DFT results

We ran mBEEF on intermetallic Ta2Pd in P4/nmm and found that its electronic density of states near the Fermi level (within about 0.4 eV) is 0.767 states/eV per atom. When Ga at the Ge position (GaGe) in titanium iridium germanide (Ti3Ir2Ge3) in P-62m (site fraction 1/9) is calculated with DFT-r2SCAN, the electronic density of states near the Fermi level (within about 0.4 eV) is 0.594 states/eV per atom. We ran DFT-HSE06 on magnesium aluminum oxide (MgAl2O4) in Cmcm and found that its calculated band gap Eg is 7.04 eV. When the (11-20) surface of intermetallic CoPd3Ni3 in R3m (film thickness 5.2 Å) is calculated with DFT-r2SCAN, the work function Φ is 4.52 eV. We ran DFT-HSE06 on calcium silver selenide (CaAg2Se2) in P-3m1 and found that its average volume per atom is 23.4 Å³/atom. We ran DFT-r2SCAN on the (001) surface of Ag3Sn4 in C2/m (11.1 Å film) and found that its work function Φ is 4.19 eV. When magnesium palladium antimonide (Mg2Pd3Sb) in P-3m1 is calculated with DFT-r2SCAN, the E_form is -0.65 eV/atom. When vanadium tungsten chromium nitride (VW4CrN6) in P3m1 is calculated with PBEsol+DMFT, the maximum long-time d-shell magnetic moment in the paramagnetic phase is 0.970 μB and the maximum equal-time d-shell moment is 2.163 μB. When intermetallic Nb2Co3Cu in R-3m is calculated with DFT-HSE06 (remark: doubtful: a missing or small moment may come from starting with too little spin, or none), the electronic density of states near the Fermi level (within about 0.4 eV) is 0.747 states/eV per atom. When RaAgPoF in P4/nmm is calculated with DFT-HSE06, the average volume per atom is 27.9 Å³/atom. We ran DFT-PBEsol on the (001) surface of intermetallic Pt2Ni in I41/amd (film thickness 22.8 Å) and found that its γ_surf is 2.56 J/m². We ran DFT-HSE06 on the (100) surface of intermetallic Zr2Co2Al in Immm (film thickness 6.0 Å) and found that its calculated band gap Eg is 0.00 eV. We ran rVV10 on aluminum gallium telluride (Al5GaTe6) in Cm (remark: doubtful: it relaxed to a cell whose proportions differ from the given one's by over 8%) and found that its orientationally averaged effective hole mass (harmonic average) is 0.232 m_e, its shear modulus (VRH average) is 14.81 GPa, its Young's modulus E in the Hill approximation is 37.36 GPa, its maximum zone-centre vibrational frequency of the computational cell is 420.2 cm-1, its enthalpy of mixing ΔH_mix from the R-3m end members GaTe and AlTe is -3.825 meV/atom and its Poisson's ratio (Hill) is 0.261. When the (001) surface of intermetallic Cu2In in Cmcm (film thickness 10.7 Å) is calculated with r2SCAN+D4 (remark: doubtful), the work function Φ is 4.54 eV. We ran DFT-PBEsol on the (11-20) surface of strontium nickel germanide (SrNiGe2) in R-3m (film thickness 8.0 Å) and found that its γ_surf is 0.98 J/m². We ran DFT-HSE06 on MgCd2Zn2S5 in Cm and found that its calculated minimum direct energy gap is 2.838 eV. We ran MS-PBEl on a neutral Sn-site vacancy (VSn) in strontium lead tin oxide (SrPbSn2O6) in Imm2 (pure-element reservoirs, 30-atom supercell) (remark: doubtful: it includes the strain energy of another functional's geometry) and found that its formation energy is 6.39 eV. When a neutral Pt-site vacancy (VPt) (site 2 of 3) in intermetallic Yb3Pt4 in R-3 (28-atom supercell, Yb-rich conditions) is calculated with AM05 (remark: doubtful: it includes the strain energy of another functional's geometry), the formation energy is -0.45 eV. When magnesium cadmium zinc sulfide (Mg2Cd3ZnS6) in P3m1 is calculated with r2SCAN+rVV10, the calculated largest energy gap near the Fermi level is 2.134 eV and the calculated energy of the lowest unoccupied state relative to the highest occupied state is 2.134 eV. When the (110) surface of L21 ScCu2Ga (film thickness 4.3 Å) is calculated with HISS, the work function Φ is 3.75 eV. We ran DFT-PBEsol on the neutral H interstitial (H_i) in intermetallic TiTaAl4 in Cmcm (36-atom host supercell) and found that its electronic density of states near the Fermi level (within about 0.4 eV) is 0.450 states/eV per atom. We ran rev-vdW-DF2 on a (111) thin film of intermetallic Ir3Rh (thickness ~9 Å, Zr replacing the outermost Rh atoms) and found that its calculated band gap Eg is 0.00 eV. When La2Ni3Au4 in Fmmm is calculated with WC, the electronic density of states near the Fermi level (within about 0.4 eV) is 0.574 states/eV per atom. We ran DFT-r2SCAN on Au substituting for Ag in AgCuZnGeTe4 in I-4 (1 in 4) and found that its electronic density of states near the Fermi level (within about 0.4 eV) is 0.149 states/eV per atom. When the (100) surface of YRh3P in I4mm (3.9 Å film) is calculated with DFT-r2SCAN, the γ_surf is 1.74 J/m². When zirconium indium telluride (ZrInTe) in I4/mmm is calculated with DFT-r2SCAN, the E_form is -0.69 eV/atom. When Fe at the Pt position (FePt) in intermetallic Pt2NiCu3 in C2/m (site fraction 1/12) is calculated with DFT-PBEsol (remark: doubtful), the electronic density of states near the Fermi level (within about 0.4 eV) is 0.717 states/eV per atom, the spin polarization P close to the Fermi level is -9.31 % and the total magnetic moment per cell is 3.547 μB. We ran DFT-PBEsol on F at the O position (FO) (site 7 of 8) in lanthanum copper tungsten oxide (LaCuW2O8) in P-1 (site fraction 1/16) (remark: doubtful) and found that its calculated largest energy gap near the Fermi level is 0.896 eV. We ran DFT-HSE06 on Si at the N position (SiN) in CsC2N2I3 in Pmmn (site fraction 1/8) (remark: doubtful: it includes the strain energy of another functional's geometry) and found that its substitutional energy is 4.06 eV. We ran DFT (LDA) on intermetallic HfPtAl in P-62m and found that its electronic density of states near the Fermi level (within about 0.4 eV) is 0.367 states/eV per atom. Experimentally, bulk UBi2 (P4/nmm) has a band gap of 0 eV (a metal, no gap). When the (100) surface of intermetallic UBi2 in P4/nmm (film thickness 11.0 Å) is calculated with DFT (LDA) (remark: not the ground state), the calculated band gap Eg is 0.00 eV. We ran DFT-PBEsol on intermetallic Mo5Al3 in I4/mcm and found that its E_form is -0.13 eV/atom.